According to rev-vdW-DF2, an isolated sheet of herzenbergite (stannous sulfide) (5-layer stack) (remark: doubtful) has a theoretical smallest valence-to-conduction band gap at the same k-point of 1.091 eV. In experiments on bulk SnS (alpha-SnS, orthorhombic Pnma), the smallest direct gap is 1.3 eV (single crystal, 300 K, spectroscopic ellipsometry).